Computed values

r2SCAN gives VNbCN (space group Pmm2) (on the lattice of TaNbCN) an average nearest-neighbor distance of 2.239 Å and an average of the 6 shortest interatomic distances from the V site of 2.232 Å.
PBEsol predicts that PtRu3 (space group Pmmm) (on the lattice of PtCu3) has an average nearest-neighbor distance of 2.550 Å and an average of the 12 shortest interatomic distances from the Ru site of 2.593 Å.
PBEsol predicts that gray antimony (Sb) (+2% biaxial strain in (0001), no Poisson relaxation) has an average nearest-neighbor distance of 2.951 Å, a shortest Sb–X distance (X in the first shell) of 2.951 Å and a maximum first-shell Sb–neighbour separation r_max of 3.363 Å.
PBEsol predicts that Al₃NiCu (space group P3m1, no. 156) (at the lattice parameters of PtNiAl₃) has an average nearest-neighbor distance of 2.479 Å and an average of the 11 shortest interatomic distances from the Cu site of 2.622 Å.
PBEsol predicts that 2H-SiC (space group P63mc) (+2.25% shear strain between [0001] and [11-20]) has an average nearest-neighbor distance of 1.877 Å, a shortest Si–X distance (X in the first shell) of 1.877 Å and a maximum first-shell Si–neighbour separation r_max of 1.896 Å.
PBEsol gives potassium lanthanum sulfide (KLaS₂) (space group R3̄m, no. 166) (+4.5% biaxial strain in (0001), no Poisson relaxation) an average nearest-neighbor distance of 3.043 Å, a shortest K–X distance (X in the first shell) of 3.357 Å and a maximum first-shell K–neighbour separation r_max of 3.357 Å.
PBEsol predicts that PtCu₂W (space group P4/mmm, no. 123) (at the lattice parameters of WMo₂Pt) has an average nearest-neighbor distance of 2.767 Å and an average of the 12 shortest interatomic distances from the Cu site of 2.780 Å.
PBEsol predicts that CsBr (space group Fm-3m) (on the lattice of CsCl) has an average nearest-neighbor distance of 3.451 Å and an average of the 6 shortest interatomic distances from the Br site of 3.451 Å.
PBEsol predicts that ε-dititanium nitride (uniaxial ε_[110] = +2.4%, ε_⊥ = 0) has an average nearest-neighbor distance of 2.064 Å, a shortest N–X distance (X in the first shell) of 2.054 Å and a maximum first-shell N–neighbour separation r_max of 2.111 Å.
r2SCAN predicts that scheelite-type silver perrhenate (remark: doubtful) has an average nearest-neighbor distance of 1.876 Å.
PBEsol predicts that AlBAs₂ (space group P4̄m2, no. 115) (+2% biaxial strain in (001), no Poisson relaxation) has an average nearest-neighbor distance of 2.243 Å, a shortest Al–X distance (X in the first shell) of 2.427 Å and a maximum first-shell Al–neighbour separation r_max of 2.427 Å.
PBEsol gives AlTi₃B (space group Pm3̄m, no. 221) (at the lattice parameters of Ti₃AlC) an average nearest-neighbor distance of 2.242 Å and an average of the 6 shortest interatomic distances from the B site of 2.070 Å.
r2SCAN predicts that silver(I) nitrate (AgNO₃) (space group R3̄c, no. 167) (at the lattice parameters of NaNO₃) has an average nearest-neighbor distance of 1.483 Å and an average of the 6 shortest interatomic distances from the Ag site of 2.363 Å.
PBEsol gives wurtzite GeC (space group P63mc) (+2% biaxial strain in the (0001) plane, other dimensions held) an average nearest-neighbor distance of 2.002 Å, a shortest C–X distance (X in the first shell) of 2.002 Å and a maximum first-shell C–neighbour separation r_max of 2.011 Å.
PBEsol predicts that barium monoxide (BaO) (space group Fm3̄m, no. 225) (at the lattice parameters of SrO) has an average nearest-neighbor distance of 2.567 Å and an average of the 6 shortest interatomic distances from the Ba site of 2.567 Å.
PBEsol predicts that ordered In₀.₅Sc₀.₅N (space group R3m, no. 160) (at the lattice parameters of InAlN₂) has an average nearest-neighbor distance of 2.013 Å and an average of the 4 shortest interatomic distances from the Sc site of 2.002 Å.
PBEsol predicts that zinc-blende ZnSe (+3% biaxial strain in (110), no Poisson relaxation) has an average nearest-neighbor distance of 2.477 Å, a shortest Se–X distance (X in the first shell) of 2.477 Å and a maximum first-shell Se–neighbour separation r_max of 2.497 Å.
PBEsol gives niobium monocarbide (NbC) (space group Fm3̄m, no. 225) (at the lattice parameters of VC) an average nearest-neighbor distance of 2.060 Å and an average of the 6 shortest interatomic distances from the Nb site of 2.060 Å.
r2SCAN predicts that tetragonal BaO2 (space group I4/mmm) (+1.5% shear strain between [110] and [001]) has an average nearest-neighbor distance of 1.889 Å and a maximum first-shell Ba–neighbour separation r_max of 2.795 Å.
r2SCAN predicts that GaBAs₂ (space group P4̄m2, no. 115) (+2.4% biaxial strain in (001), no Poisson relaxation) has an average nearest-neighbor distance of 2.255 Å, a shortest Ga–X distance (X in the first shell) of 2.419 Å and a maximum first-shell Ga–neighbour separation r_max of 2.419 Å.
PBEsol gives AlBPSb (space group P3m1) (+2.4% uniaxial strain along [0001], other dimensions held) an average nearest-neighbor distance of 2.170 Å, a shortest B–X distance (X in the first shell) of 2.009 Å and a maximum first-shell B–neighbour separation r_max of 2.009 Å.
PBEsol gives CaAl2Si2 (space group P-3m1) (on the lattice of SrAl2Si2) an average nearest-neighbor distance of 2.645 Å and an average of the 6 shortest interatomic distances from the Ca site of 3.106 Å.
PBEsol predicts that vanadium monoxide (VO) (space group Pm3̄m, no. 221) (at the lattice parameters of NbO) has an average nearest-neighbor distance of 2.094 Å and an average of the 4 shortest interatomic distances from the V site of 2.094 Å.
PBEsol gives lutetium diboride (LuB₂) (space group P6/mmm, no. 191) (at the lattice parameters of MgB₂) an average nearest-neighbor distance of 2.008 Å and an average of the 12 shortest interatomic distances from the Lu site of 2.489 Å.
PBEsol predicts that BN (space group F-43m) (-3% biaxial strain in the (110) plane, other dimensions held) has an average nearest-neighbor distance of 1.519 Å, a shortest B–X distance (X in the first shell) of 1.519 Å and a maximum first-shell B–neighbour separation r_max of 1.543 Å.
PBEsol gives AlBP₂ (space group P4̄m2, no. 115) (at the lattice parameters of GaBP₂) an average nearest-neighbor distance of 2.100 Å and an average of the 4 shortest interatomic distances from the Al site of 2.298 Å.
PBEsol gives sphalerite-type cadmium telluride (uniaxial ε_[110] = +2.4%, ε_⊥ = 0) an average nearest-neighbor distance of 2.828 Å, a shortest Cd–X distance (X in the first shell) of 2.828 Å and a maximum first-shell Cd–neighbour separation r_max of 2.840 Å.
PBEsol predicts that B19 TiPt (space group Pmma) (on the lattice of MoPt) has an average nearest-neighbor distance of 2.677 Å and an average of the 12 shortest interatomic distances from the Ti site of 2.770 Å.
PBEsol gives AlCu₂Zr (space group Fm3̄m, no. 225) (at the lattice parameters of ZrPd₂Al) an average nearest-neighbor distance of 2.765 Å and an average of the 8 shortest interatomic distances from the Cu site of 2.765 Å.
r2SCAN gives sodium indate (NaInO₂) (space group P6₃/mmc, no. 194) (at the lattice parameters of CuInO₂) an average nearest-neighbor distance of 1.985 Å and an average of the 2 shortest interatomic distances from the Na site of 1.933 Å.
PBEsol gives Sn₂SrSi₂ (space group P3̄m1, no. 164) (at the lattice parameters of SrAl₂Si₂) an average nearest-neighbor distance of 2.640 Å and an average of the 4 shortest interatomic distances from the Sn site of 2.622 Å.
PBEsol gives Ga₂Y (space group P6/mmm, no. 191) (remark: doubtful) an average nearest-neighbor distance of 2.649 Å, a unit-cell parameter c of 4.042 Å and an average of the 3 shortest interatomic distances from the Ga site of 2.403 Å. Measurements on it find a = 4.211, c = 4.112 Å (diffraction).